Simulation summary

At the Meep, on r2SCAN level, ScFe₃Si₂ [Pmmn, orthorhombic] (gap: HSE06, wavelength: 193, period: 100, width: 30, height: 150) shows a wire-grid PER at 193 nm of 22.5 dB and a wire-grid transmittance T at λ = 193 nm of 29 %. At the HSE06 hybrid DFT level, Sn2SiSe6 [C2/c] shows a calculated direct gap Eg^dir of 2.12 eV. According to r2SCAN meta-GGA, Ba₅Au₄ [Cmce, orthorhombic] has a total magnetic moment per atom of 0.00 μB/atom. According to MPB, on r2SCAN with the gap of HSE06, La₃InTe₆ [Cmc2₁, orthorhombic] has a minimum pitch between two waveguides at 1550 nm of 1262 nm. At the HSE06 hybrid DFT level, calcite-type aluminum orthoborate shows a frequency of the most intense Raman mode above 50 cm⁻¹ calculated with HSE06 of 947 cm-1, a Raman scattering efficiency of the strongest peak above 50 cm⁻¹ (HSE06) of 13.4 10⁻⁹ per cm and steradian, a total Raman scattering efficiency above 50 cm⁻¹ (HSE06, LO modes excluded) of 16.1 10⁻⁹ per cm and steradian, a strongest-peak-to-total Raman area ratio A_peak/A_total (HSE06) of 83 % and a highest Γ-point phonon frequency without LO–TO splitting (HSE06) of 1285 cm-1. At the r2SCAN meta-GGA level, a RbAu₃Ga₂(101) slab [Pnma, orthorhombic] shows a surface energy of 0.58 J/m2. According to Boltzmann equation in r2SCAN, CuMgInTe₃ [Cm, monoclinic] has a relative coherence contribution to the lattice thermal conductivity at room temperature (BTE, r2SCAN) of 0.66 %, a max-to-min anisotropy ratio of the phonon thermal conductivity at room temperature from r²SCAN BTE calculations of 1.38, a lowest directional κL at room temperature (r2SCAN, phonon BTE) of 5.34 W/mK, a ⟨Γ/ω⟩ (phonon BTE, r2SCAN, 300 K) of 1.48 % and an average lattice thermal conductivity at room temperature from the Boltzmann transport equation with r2SCAN of 6.17 W/mK. At the r2SCAN+rVV10 level, a Ta₃Ni₇(112̄) slab [C2/m, monoclinic] (non-spin-polarized) shows a vacuum work function of 4.72 eV. At the HSE06 hybrid DFT level, chalcopyrite CuBSe₂ shows a calculated direct gap Eg^dir of 2.40 eV and a calculated band gap with SOC of 2.36 eV. At the r2SCAN meta-GGA level, AgCd₂GaS₄ [Pmn2₁, orthorhombic] shows a largest eigenvalue of κ_lat (r2SCAN, phonon BTE, T = 300 K) of 2.03 W/mK. According to r2SCAN meta-GGA, Be2SnGeAs4 [I-4] has a mass per unit volume of 5.03 g/cm³, an energy relative to competing phases of 11 meV atom⁻¹ and a cohesive energy per atom of 3.51 eV per atom. According to r2SCAN meta-GGA, ilmenite sodium niobium oxide has a κ_lat along the highest-conductivity axis (T = 300 K, r2SCAN+rVV10) of 6.08 W/mK. At the a photodiode's simulation (drift-diffusion, with HSE06's gap and AMSET on r2SCAN's bands) level, baddeleyite-type scandium oxyfluoride shows a QE (λ = 193 nm) of 0.00 %. At the r2SCAN meta-GGA level, a BiCuTe₂(013) slab [Pnma, orthorhombic] shows a surface energy of 0.26 J/m2. At the AMSET, without screening, in r2SCAN with spin-orbit coupling level, NbI₂Br₂ [Immm, orthorhombic] (temperature: 900, carriers: holes, doping: 19) shows a hole mobility at 900 K (AMSET) of 0.0 cm² V⁻¹ s⁻¹, a thermoelectric power from AMSET for 10¹⁹ holes/cm³ at 900 K of 671 μV/K and a maximum p-type power factor at 900 K from AMSET of 4.1 μW/(cm K²). According to an NMR calculation (GIPAW in r2SCAN-L), Ag₂CdSiS₄ [I4̄2m, tetragonal] (element: Cd) has a ¹¹³Cd shielding span Ω of 127.3 ppm. According to r2SCAN meta-GGA, Heusler Co₂TiAl [Fm3̄m, cubic] has a maximum atomic magnetic moment μ_max of 1.12 μ_B, a magnetisation μ0M of 0.00 T, a magnitude of the spin polarization at the Fermi level of 0.00 % and a lowest energy among non-FM spin configurations, referenced to FM of -24 meV per magnetic atom. As measured, it has an ordered moment of 0.35 μB (for Co) and a saturation moment per atom of 0.185 μB. According to rev-vdW-DF2, Ba2Zn [I4/mmm] has a mass per unit volume of 4.54 g/cm³, an energy relative to competing phases of -11 meV atom⁻¹ and a density of states at the Fermi level of 1.16 per eV per atom. According to r2SCAN meta-GGA, TmLu2Fe9 [R-3m] has a width of the energy window where the principal components of Re ε differ in sign of 0.00 eV, a chroma C* of 3, a CIELAB lightness of 80, a red–green coordinate a* of -1, a CIELAB b* of 3 and a lowest of the three principal plasma energies of 2.45 eV. At the r2SCAN+rVV10 level, CsSb₂F₇ [C2/c, monoclinic] shows an E_f of -2.70 eV per atom. At the Meep, on r2SCAN level, Sr3CaGe8 [R32] shows a wire-grid PER at 193 nm of 9.7 dB and a wire-grid transmittance T at λ = 193 nm of 27 %. At the r2SCAN meta-GGA level, MgGe2O3 [Pnma] shows a mass per unit volume of 4.43 g/cm³, an energy relative to competing phases of 240 meV atom⁻¹ and a cohesive energy per atom of 4.69 eV per atom. At the HSE06, on the structure from r2SCAN, of the electrons alone, at long wavelengths level, Nd₃FeO₆ [Cmc2₁, orthorhombic] shows a refractive index anisotropy (Δn) of 0.040 and an index of refraction of 2.006. According to DFT (PBEsol), Y2Zr2N3 [R-3m] (remark: the magnetic order is undecided) has a total magnetic moment per atom of 0.05 μB/atom.